Computed values

| formula | symmetry | case | method | atomic volume [A^3/atom] | measured |
|---|---|---|---|---|---|
| GaCoF<sub>6</sub> | R-3, no. 148 | - | PBEsol | 11.8 | - |
| Pt<sub>4</sub>Ni<sub>5</sub> | I4/mmm, no. 139 | (001) in-plane biaxial strain of +0.8% | SevenNet-l3i5 (machine-learned potential) | 13.2 | - |
| W<sub>4</sub>CoRhAl<sub>6</sub> | P-3m1, no. 164 | - | r²SCAN | 13.9 | - |
| hexagonal La<sub>2</sub>O<sub>2</sub>S | P-3m1, no. 164 | -2% strain applied along the [1-100] axis | LDA | 18.9 | unstrained La2O2S (P-3m1): volume 19.70 Å³/atom (diffraction) |
| Ag<sub>2</sub>SiSe<sub>3</sub> | Cmc2<sub>1</sub>, no. 36 | - | SevenNet-0 (machine-learned potential) | 25.4 | - |
| Sr<sub>2</sub>ScNbO<sub>6</sub> | Fm-3m, no. 225 | - | SCAN+rVV10 | 13.2 | - |
| TaPd | P4/nmm, no. 129 | - | LDA | 15.7 | - |
| Sn5Pb4Si3 | P3m1 | - | PBEsol | 32.4 | - |
| CH<sub>4</sub>N<sub>2</sub>S | Pmc2<sub>1</sub>, no. 26 | pressurized to 2 GPa | r2SCAN+D3(BJ) | 9.3 | - |
| Sr4Zr3O10 | I4/mmm | - | PBEsol | 14.6 | - |
| AsInPbCl<sub>6</sub> | P312, no. 149 | - | SevenNet-0 (machine-learned potential) | 33.3 | - |
| Pb4CdTe5 | P-6m2 | - | PET-MAD-S 1.6 (machine-learned potential) | 41.5 | - |